Simulation summary

formula  space group  case  theory  calculated least direct gap [eV]  expt.
tetragonal Ba4Ga4SnSe12  P-421c  at the r2SCAN+rVV10 geometry  G0W0@HSE06  3.08  band gap 2.16 eV (tetragonal)
tetragonal barium peroxide  -  -  HSEsol  3.53  -
cubic RhSb3 (rhodium triantimonide)  Im-3  using the r²SCAN-relaxed structure  HSE06 with spin-orbit coupling  0.10  -
orthorhombic calcium zirconate  -  -  HSEsol  5.67  -
Zn2PN3  Cmc21  on the r2SCAN structure  G0W0@PBE  5.02  -
K4Nb6O17  Pna21  on the r2SCAN structure  G0W0@r2SCAN  4.73  band gap 3.4 eV (layered structure)
monoclinic CsLaP4O12  P21  -  rVV10  4.96  -
orthorhombic Ta2NiS5 (tantalum nickel sulfide)  Cmcm  at the r2SCAN+rVV10 geometry  HSE06  0.43  band gap 0.3 eV (single crystal, 15 K, electronic Raman scattering)
calcite-type VBO3  R-3c  -  HSEsol  2.67  -
ScSI  Pmmn  on the r2SCAN+rVV10 structure  G0W0@PBE  3.32  -
1T-germanium diiodide  -  at the r2SCAN+rVV10 geometry  QSGW with the vertex  2.88  band gap 2.59 eV (optical measurement)
monoclinic CaSnSiO5  C2/c  -  HSE06  5.46  -
trigonal PtSe2 (platinum diselenide)  P-3m1  at the r2SCAN+rVV10 geometry  HISS  1.05  -
monoclinic Li2In2GeSe6  Cc  -  vdW-DF2  0.90  band gap 2.3 eV (powder)
monoclinic Ga2S3  Cc  -  revTPSS  2.01  band gap 3.05 eV (monoclinic, single crystal, 300 K, thermoreflectance)
orthorhombic K2Hg3Sn2S8  Aea2  -  HSE06  2.91  -
chalcopyrite silver aluminum telluride  -  -  r2SCAN-L  1.54  band gap 2.2 eV (chalcopyrite)
vacancy-ordered double perovskite cesium tellurium iodide  -  at the r2SCAN+rVV10 geometry  evGW0  2.92  -
Ga2Sn2S5  Pna21  on the r2SCAN structure  G0W0@r2SCAN  2.71  -
tetragonal FeGa3 (iron trigallide)  P42/mnm  using the r²SCAN-relaxed structure  PBE0  2.19  -
Cs2W3O9(TeO3)  P63  -  PBEsol  2.81  -
monoclinic CaTiSiO5 (calcium titanium silicate)  C2/c  -  LAK  3.61  -
scheelite-type lithium gadolinium fluoride  -  -  revPBE+D3  4.75  -
monoclinic KCu3S2  C2/m  -  r²SCAN  0.85  band gap 1.46 eV (powder, UV-vis absorption)